Calculated properties

hexagonal InSc4GeC2(11-20) surface (#187), 8.2 Å film by HSE12+SOC → computed E_gap 0.00 eV
tetragonal AgRhBa2N (#123) by HSE06 → computed E_gap 0.00 eV
tetragonal Rh4MgGe6(001) surface (#121), 4.5 Å film by HSE06 → computed E_gap 0.00 eV
FeGe2 (P42/mnm) by PBEsol → computed E_gap 0.00 eV [experimental value: FeGe2 (I4/mcm): band gap 0 eV (metallic, no gap)]
rhombohedral H3SeBr (#160) by HSE06+D3 → computed E_gap 5.23 eV
tetragonal Zn3TiZr2(101) surface (#123), 12.2 Å film by HISS → computed E_gap 0.00 eV
monoclinic SnPbSeTe (#10) by HSE06 → computed E_gap 0.00 eV
orthorhombic AlYO3 (#26) by HSEsol → computed E_gap 6.00 eV
Mo2GaC MAX phase (P63/mmc) by HSE06 → computed E_gap 0.00 eV [experimental value: band gap 0 eV (MAX phase, a metal, no gap)]
tetragonal Zr2Ge(101) surface (#140), 10.4 Å film by PBEsol → computed E_gap 0.00 eV
CdZn3Se2Te2 (P3m1) by rMS-RPBEl → computed E_gap 0.22 eV
orthorhombic LaTe2S (#63), two-dimensional (2D) nanosheet, 1 layer by optB88-vdW → computed E_gap 0.00 eV